DFT results

Mg6TeSeO12 in R-3 was studied in rSCAN (remark: doubtful), where its hole mass (harmonic mean over directions) equals 4.528 m_e.
tungsten molybdenum nitride (WMoN₂) in P3m1 was studied in LDA (remark: doubtful: it includes the strain energy of another functional's geometry), where its energy of formation equals -0.76 eV/atom.
Within optB88-vdW, Hf2SnS6 in C2/m is found to have a mean electron mass of 0.64 m_e.
The (112̄0) facet of gallium aluminum phosphide (GaAl₂P₃) in P3m1 (5.8 Å thick film) was studied in PBEsol, where its mean distance to the nearest neighbour equals 2.339 Å, its distance between the film's outermost nuclei equals 4.264 Å and its shortest distance between two atoms equals 2.318 Å.
Sn on the Ga site (next to 1 Ga and 3 S) in InGa₃Se₃S in P3m1 (substituted fraction x = 1/12) was studied in PBE+D3(BJ), where its lattice constant a equals 3.826 Å, its lattice constant c equals 15.89 Å, its mean distance from the doped site to its 4 nearest neighbours equals 2.583 Å and its change in volume per atom equals 1.492 %.
magnesium zinc oxide (MgZnO₂) in P3m1 was studied in HSEsol, where its calculated widest gap near the Fermi level equals 3.206 eV and its calculated gap between filled and empty levels equals 3.206 eV. In the lab, MgZnO2 (alloy, P63mc) shows a band gap of 4.5 eV (film).
The (010) surface of SnGeSb2Se2Te3 in Cm (11.8 Å film) was studied in PBEsol, where its mean distance to the nearest neighbour equals 2.712 Å, its distance between the film's outermost nuclei equals 9.641 Å and its shortest distance between two atoms equals 2.571 Å.
Within r²SCAN+rVV10, sodium molybdenum tungsten oxide (Na₄MoWO₈) in F4̄3m (remark: doubtful) is found to have a mean electron mass of 7.58 m_e.
Within PBE, the (110) surface of chalcopyrite ZnGeAs2 in I-42d (5.9 Å film) (remark: doubtful: it includes the strain energy of another functional's geometry) is found to have a surface energy of 0.56 J/m2.
platinum palladium silicide (PtPdSi) in I4̄m2 was studied in r²SCAN (remark: doubtful), where its density of states within about 0.2 eV of the Fermi level equals 0.428 states/eV per atom and its mean Fermi velocity equals 6.967 10⁵ m/s.
The (101̄0) facet of barium strontium oxide (BaSr₂O₃) in P3̄m1 (6.4 Å thick film) was studied in PBEsol, where its mean distance to the nearest neighbour equals 2.329 Å, its distance between the film's outermost nuclei equals 5.120 Å and its shortest distance between two atoms equals 2.284 Å.
The (11-20) surface of wurtzite CdS in P63mc (12.4 Å film) was studied in PBE (remark: doubtful: it includes the strain energy of another functional's geometry), where its surface energy equals 0.32 J/m2.
Within PBEsol, Si on the As site (next to 3 Ga and 1 In) in indium gallium arsenide (InGa₂As₃) in Imm2 (substituted fraction x = 1/15) is found to have a substitution energy of 1.32 eV.
Within HSE03, Al₇P₄As₃ in R3m is found to have a calculated widest gap near the Fermi level of 1.888 eV and a calculated gap between filled and empty levels of 1.888 eV.
Ga₄Al₄P₇As in P3m1 was studied in LDA, where its calculated widest gap near the Fermi level equals 1.062 eV and its calculated gap between filled and empty levels equals 1.062 eV.
Within LDA, a free-standing 2D crystal of CrPSe₄ in C2/m (2L) is found to have a largest spin moment on one atom of 3.174 μB.
Ga₃Sn intermetallic in Cm was studied in revPBE, where its density of states within about 0.4 eV of the Fermi level equals 0.275 states/eV per atom.
Li on the Mg site in magnesium zinc chloride (MgZnCl₄) in P4̄m2 (substituted fraction x = 1/4) was studied in r²SCAN+D3(BJ), where its substitution energy equals 3.20 eV.
Within PBEsol, Mg3ZnCd2Te6 in P31m (remark: doubtful) is found to have a mean electronic relative permittivity of 7.037 and a long-wavelength refractive index (mean over directions) of 2.653.
Within PET-OMAD-S (machine-learned potential), the (001) facet of orthorhombic BaF₂ (8.0 Å thick film) is found to have a surface energy of 0.43 J/m2. When BaF2 (Fm-3m) is measured, the surface energy is 0.28 J/m² (experimental).
The (001) facet of rock-salt AgCl in Fm3̄m (10.9 Å thick film) was studied in WC (remark: doubtful: it includes the strain energy of another functional's geometry), where its surface energy equals 0.19 J/m2.
Within PBEsol+D3, the (11-20) surface of In2AlP3 in P3m1 (6.2 Å film) is found to have an electron affinity of 4.68 eV.
Within MACE-MPA-0 (machine-learned potential), cadmium aluminum indium oxide (Cd₂AlIn₃O₈) in R3̄m is found to have a volume of 13.5 Å³/atom.
TiCuAl intermetallic in P3m1 was studied in PBE, where its lattice constant a equals 2.779 Å, its lattice constant c equals 6.745 Å, its density equals 5.096 g/cm³, its mean distance to the nearest neighbour equals 2.695 Å and its shortest distance between two atoms equals 2.657 Å.